1. 2H-molybdenum disulfide in No. 194: PBE computed E_gap 0.89 eV
2. nickel trialuminide (NiAl3) in No. 166, under biaxial strain of +0.75% in the (0001) plane: rev-vdW-DF2 computed E_gap 0.00 eV; vs measured: unstrained NiAl3 (Pnma): band gap = 0 eV (metallic, no gap)
3. bismuth iron aluminum oxide Bi2FeAlO6 in No. 148, under biaxial strain of -2% in the (0001) plane: LDA+U computed E_gap 1.70 eV
4. copper niobium oxide CuNbO3 in No. 167, uniaxial [1-100] strain of -3.6%: PBE computed E_gap 0.25 eV; vs measured: unstrained CuNbO3 (monoclinic, C2/m): band gap = 2.0 eV
5. lithium tantalum oxide Li7TaO6 in No. 146: HSE06@PBE computed E_gap 6.49 eV
6. lead titanium bromide PbTiBr6 in No. 149: HSE06 computed E_gap 2.35 eV
7. rubidium cadmium bromide (RbCdBr3) in No. 186: PBE0 computed E_gap 4.49 eV
8. Sn5Ge7Si4 in P3m1: WC computed E_gap 0.00 eV
9. SnO in Pmn21, -0.5% biaxial strain in the (010) plane: LAK computed E_gap 1.71 eV; vs measured: unstrained SnO (P4/nmm): band gap = 0.7 eV (indirect, approximate)
10. zirconium rhenium boride ZrReB4 in No. 187: r2SCAN+rVV10 computed E_gap 0.00 eV
11. InAl6Sb7 in R3m: PBE computed E_gap 0.70 eV
12. Ga2S2Te in No. 109, under 2 GPa: HSE06@PBE computed E_gap 2.67 eV
13. yttrium scandium indium nitride YScInN3 in No. 107, under biaxial strain of -2% in the (100) plane: LDA computed E_gap 0.47 eV
14. marcasite-type osmium diphosphide, uniaxial [100] strain of +1%: GW (G₀W₀@PBE) computed E_gap 0.98 eV; vs measured: unstrained OsP2 (Pnnm): optical gap = 1.2 eV (ceramic, 298 K, diffuse reflectance)
15. Cd2MgSSe2 in No. 164: r2SCANh computed E_gap 1.42 eV
16. PtSnS2Se2, two-dimensional crystal: rSCAN computed E_gap 1.46 eV
17. intermetallic Li4PdCdPb2 in No. 160: PBE computed E_gap 0.00 eV
18. Sb2SeTe2 in No. 160: GW (G₀W₀@PBEsol) computed E_gap 0.19 eV; vs measured: Sb2SeTe2 (R-3m): band gap = 0.34 eV (296 K, optical transmission)
19. cubic cesium tin bromide: HSE06 computed E_gap 0.59 eV
20. Li9P2N in R-3m: HSE06@PBE computed E_gap 1.76 eV
21. Pb4S3Se in No. 166, (0001) in-plane biaxial strain of -4.5%, no out-of-plane cell relaxation: HSE06 computed E_gap 0.00 eV
22. copper zirconium phosphide Cu2ZrP2 in No. 164, +2.4% uniaxial deformation along [0001], cell otherwise fixed: PBE computed E_gap 0.00 eV
23. gallium aluminum nitride GaAl3N4 in No. 8: r2SCAN computed E_gap 4.12 eV; vs measured: Al0.75Ga0.25N (alloy, wurtzite, P63mc): band gap = 5.25 eV (film, 300 K, deep-UV photoluminescence)
24. indium scandium nitride InScN2 in No. 115, (001) in-plane biaxial strain of +1%, no out-of-plane cell relaxation: GW (G₀W₀@PBE) computed E_gap 2.02 eV